DFT results

Compound  Symmetry  Case  Functional  Remark  Result  measured
AgF6Na5  P2/m, monoclinic  neutral fluorine vacancy (site 3 of 4), 24-atom supercell, referenced to the pure elements  GGA-PBE  -  E_form 5.80 eV  -
SrMn2O4  C2/c  Zn substituting for Mn (site 1 of 2), 1 in 8  PBE+U  -  total magnetization of the cell 3.004 Bohr magnetons; highest spin magnetic moment among all atomic sites 3.786 Bohr magnetons  -
WMoS4  Pmma  sheet, 2 layers  HSE06@PBE  -  electron affinity χ 3.80 eV  -
P2S6TiV  C2, monoclinic  2D form, 2 monolayers  PBE+D3(BJ)  doubtful  mean nearest-neighbour (NN) spacing 2.138 Å; out-of-plane distance between the outermost atoms 9.387 Å; average layer-to-layer distance 6.226 Å  -
Fe5Mn  P-3m1, trigonal  -  PET-OMat-S (machine-learned potential)  -  compression modulus 146 GPa  -
Ge4PbSi2Sn  I-4, tetragonal  -  GFN1-xTB (tight binding)  -  compression modulus 69 GPa  -
Mo2S2SeTe  -  2D form  HSE06  -  calculated largest Eg near the Fermi energy 2.016 eV; calculated HOMO-LUMO energy gap ΔEHL 2.016 eV  -
MnP-type PtSi  -  -  GGA-PBEsol  -  unit-cell parameter a 5.582 Å; unit-cell parameter b 3.607 Å; unit cell dimension c 5.940 Å; calculated density 12.39 g cm⁻³; mean nearest-neighbour (NN) spacing 2.426 Å; minimum nearest-neighbour distance 2.426 Å  a = 5.577 Å (diffraction, on the paper's own axes), density = 12.4 g/cm³ (300 K)
Si6TaW2  C2/m, monoclinic  neutral tungsten vacancy, 27-atom supercell, referenced to the pure elements  r²SCAN  -  E_form 3.82 eV  -
SSeW  P-3m1, trigonal  2D form, 2 monolayers  PBE+D3(BJ)  -  mean nearest-neighbour (NN) spacing 2.455 Å; out-of-plane distance between the outermost atoms 9.582 Å; average layer-to-layer distance 6.376 Å  -
BeS2SeZn2(010) slab  Imm2, orthorhombic  16.7 Å thin film  revPBE+D3(BJ)  -  calculated Eg^dir 2.732 eV  -
NbSSe  R3m, rhombohedral  2D form, 2 monolayers  vdW-DF-cx  -  near-Fermi-level density of states (DOS, window half-width ≈ 0.2 eV) 0.900 states/eV per atom  -
Ga4Al2Sb3As3  Cm  (010) surface, 6.3 Å film  GGA-PBEsol  -  γ_surf 0.65 J m-2  -
BNaPt3  P6/mmm, hexagonal  gallium replacing platinum, 1 of 18 replaced  r²SCAN  -  energy of substitution 0.26 eV  -
PtPdSi2  Pmn21  (100) surface, 5.3 Å film  GGA-PBE  -  work function φ 4.67 eV  -
ordered Cd0.5Zn0.5O  R3m, rhombohedral  neutral oxygen vacancy (next to 1 Cd and 3 Zn), 28-atom host supercell  GGA-PBEsol  -  average outward displacement of the defect's nearest neighbors -0.014 Å; maximum host-atom displacement Δr_max 0.449 Å  -
CoFe  -  (11-20) slab, ~9 Å thick  LDA  doubtful: a missing or small moment may come from starting with too little spin, or none  work function φ 4.82 eV  -
BiSbSeTe2  R3m, rhombohedral  2D form, 3 monolayers  r2SCAN+D3(BJ)  -  calculated Eg^dir 0.422 eV  -
ordered CsCl0.5Br0.5  P4/mmm, tetragonal  neutral chlorine-on-bromine antisite, 32-atom supercell, referenced to the pure elements  r²SCAN  -  E_form -0.25 eV  -
AlCl3  -  neutral Al-on-Cl antisite in a sheet, 32-atom cell  r²SCAN  -  out-of-plane distance between the outermost atoms 2.827 Å; average outward displacement of the defect's nearest neighbors 0.154 Å; maximum host-atom displacement Δr_max 0.414 Å  -
InS  P63/mmc  sheet, 3 layers  optB86b-vdW  -  electron affinity χ 4.96 eV  -
N2W(11-20) slab  P-6m2, hexagonal  7.2 Å thin film  GGA-PBE  doubtful: it includes the strain energy of another functional's geometry  γ_surf 3.57 J m-2  -
Si4TaTi(010) slab  Amm2, orthorhombic  5.3 Å thin film  GGA-PBE  -  γ_surf 1.90 J m-2  -
Ba2CaHf2O9Zr  Amm2, orthorhombic  -  GGA-PBEsol  -  me* 0.54 m_e  -
In3P2Sb  P3m1, trigonal  tin replacing antimony, 1 of 4 replaced  r2SCAN+D3(BJ)  doubtful: the moment doesn't fit the electron count, so bands are partly filled on this k-mesh  total magnetization of the cell 0.667 Bohr magnetons; highest spin magnetic moment among all atomic sites 0.142 Bohr magnetons  -
Al3GaS2Se2  -  2D form  PBE+D3(BJ)  doubtful  IP 5.72 eV  -
O4TaW  Cmmm, orthorhombic  -  GGA-PBE  -  unit-cell parameter a 7.064 Å; unit-cell parameter b 7.103 Å; unit cell dimension c 2.788 Å; calculated density 10.18 g cm⁻³; mean nearest-neighbour (NN) spacing 2.010 Å; minimum nearest-neighbour distance 1.990 Å  -
GaInS3(10-10) slab  R32, rhombohedral  7.4 Å thin film  PBE+D4  -  IP 6.15 eV  -
CHfN3Zr3  R3m, rhombohedral  sulfur replacing nitrogen (site 2 of 3), 1 of 12 replaced  GGA-PBEsol  -  energy of substitution 2.00 eV  -
As3Ga3In2Sb2  Cm, monoclinic  -  MACE-MPA-0 (machine-learned potential)  -  compression modulus 50 GPa  -
MoNbSSe3  P3m1, trigonal  iodine replacing selenium (site 1 of 3), 1 of 12 replaced  revTPSS  doubtful: it includes the strain energy of another functional's geometry  energy of substitution 0.88 eV  -
K2S(111) slab  Fm-3m, cubic  17.0 Å thin film  HSE06@PBE  -  calculated Eg^dir 3.080 eV  -